Calculated properties

HSE gives Cd6MgS8Zn (P-42m, tetragonal) (at 1 GPa) a calculated band gap Eg of 2.6 eV.
HSE predicts that Sc6SeTe8 (P3m1, trigonal) (+2% biaxial strain in the (0001) plane, other dimensions held) has a calculated direct band gap of 1.905 eV.
r²SCAN gives F6HfV (Fm-3m, cubic) a cell parameter a of 8.106 angstrom and a density of 4.283 g/cc. Experimentally, F6HfV (Fm-3m) has a = 8.042 Å (diffraction).
HSE predicts that Ba3Nb2HfO9 (P-3m1) has a N(E) within ~0.4 eV of EF of 0.206 states/eV per atom.